Computed values

Calculations on LiAgPb2Cl6 in R3 with SCAN0 yield a calculated maximum gap around the Fermi energy of 5.595 eV and a calculated occupied-unoccupied gap of 5.595 eV.
Calculations on Nb_Zr (site 3 of 6) in Zr6O11 in Pmm2 (dopant: Nb, 16.7%) with r2SCAN yield a calculated maximum gap around the Fermi energy of 2.388 eV and a calculated occupied-unoccupied gap of 0.131 eV.
With PBEsol, we obtain for C_Ge in wurtz-stannite Ag2CdGeS4 (substituted fraction x = 1/4) a calculated maximum gap around the Fermi energy of 0.591 eV and a calculated occupied-unoccupied gap of 0.591 eV. Experiment gives undoped Ag2CdGeS4 (orthorhombic, Pna2_1, Pna21) a band gap of 2.32 eV.
With GAM, we obtain for Cd7S5Se2 in I-4m2 a calculated maximum gap around the Fermi energy of 1.164 eV and a calculated occupied-unoccupied gap of 1.164 eV.
With r2SCAN, we obtain for LaAgSeTe in R-3m a calculated maximum gap around the Fermi energy of 1.794 eV and a calculated occupied-unoccupied gap of 1.794 eV.
Calculations on chalcopyrite CdSiAs2 with HSE06 yield a calculated maximum gap around the Fermi energy of 1.425 eV and a calculated occupied-unoccupied gap of 1.425 eV. Experiment gives it a band gap of 1.55 eV (chalcopyrite).
Calculations on Se_Te in NbTeBr3 in P2/c (substituted fraction x = 1/8) with r2SCAN yield a calculated maximum gap around the Fermi energy of 0.875 eV and a calculated occupied-unoccupied gap of 0.875 eV.
With r2SCAN+rVV10, we obtain for Sb_Se (next to 1 Cd, 1 Mg and 2 Zn) in MgCdZn2Se4 in Cm (substituted fraction x = 1/16) a calculated maximum gap around the Fermi energy of 0.935 eV and a calculated occupied-unoccupied gap of 0.402 eV.
With PBEsol, we obtain for neutral Li_i in RuGaF6 in R-3 (calculated in a cell of 32 atoms) a calculated maximum gap around the Fermi energy of 1.089 eV and a calculated occupied-unoccupied gap of 0.000 eV.
Calculations on neutral V_O (site 2 of 4) in MgZn6O7 in Imm2 (calculated in a cell of 28 atoms) with PBE0 yield a calculated maximum gap around the Fermi energy of 2.792 eV and a calculated occupied-unoccupied gap of 2.792 eV.
Calculations on P substituting for C (next to 4 Si) in SnSi5C6 in C222 (1 in 12) with MS1 yield a calculated maximum gap around the Fermi energy of 1.167 eV and a calculated occupied-unoccupied gap of 0.000 eV.
Calculations on Ca substituting for Pt in 1T-PtS2 in P-3m1 (1 in 9) with HSE06 yield a calculated maximum gap around the Fermi energy of 1.022 eV and a calculated occupied-unoccupied gap of 0.000 eV. In the lab, undoped PtS2 (P-3m1) shows a band gap of 0.95 eV.
With DD-RSH-CAM+SOC, we obtain for K2P2O5F2 in C2/c a calculated maximum gap around the Fermi energy of 10.76 eV and a calculated occupied-unoccupied gap of 10.76 eV.
With HSE06, we obtain for S substituting for O in Ba2MnWO6 in I4/mmm (1 in 18) (remark: not the ground state) a calculated maximum gap around the Fermi energy of 1.846 eV, a calculated occupied-unoccupied gap of 1.846 eV, a total magnetic moment per cell of 15 μ_B and a maximum site-projected spin moment of 4.301 μ_B.
With HSE06, we obtain for Bi_Sn (site 2 of 2) in SnGeO4 in Pmmm (substituted fraction x = 1/6) a calculated maximum gap around the Fermi energy of 1.311 eV and a calculated occupied-unoccupied gap of 0.000 eV.
Calculations on ilmenite-type MgGeO3 with CAM-B3LYP yield a calculated maximum gap around the Fermi energy of 9.124 eV and a calculated occupied-unoccupied gap of 9.124 eV. As measured, MgGeO3 (Pbca) has an optical gap of 5.68 eV (polycrystal, 295 K, diffuse reflectance).